DFT results

crystal & space group & case & observed & theory & remark & result \\
\hline
Fe$_{3}$Al & No. 223 & - & Fe3Al (Fm-3m): formation enthalpy -78 kJ/mol (assessed experimental data) & GGA-PBEsol & - & E$_{f}$ -0.15 eV/atom \\
Ti$_{6}$HfAl & No. 187 & 1 + 1 superlattice & - & vdW-DF3-opt1 & doubtful: it includes the strain energy of another functional's geometry & E$_{f}$ -0.07 eV/atom \\
TiVB$_{2}$ & No. 14 & 2 + 2 superlattice & - & vdW-DF2 & - & theoretical bandgap energy 0.00 eV \\
MgHfNbC & No. 13 & 2 + 2 superlattice & - & HSE & - & theoretical bandgap energy 0.00 eV \\
Al$_{4}$Se$_{3}$STe$_{2}$ & No. 8 & - & - & PBEsol+D3 & doubtful: it includes the strain energy of another functional's geometry & E$_{f}$ -0.72 eV/atom \\
VIrNiSi$_{3}$ & No. 160 & - & - & MACE-MPA-0 (machine-learned potential) & - & E$_{f}$ -0.42 eV/atom \\
BSe & - & 2D sheet, two layers, turned 180°, Se over B & - & r2SCAN+D3(BJ) & - & ionization potential 5.57 eV \\
Ca$_{2}$Sn$_{2}$AsP & No. 99 & - & - & HSE & - & incompressibility 48 GPa \\